NaEuAsS4 (Ama2): calculated and measured properties

Volume
- lab: 24.06 Å³/atom (100 K, diffraction)
- calculated, r²SCAN: 24.08 Å³/atom
- calculated, GGA-PBE: 24.46 Å³/atom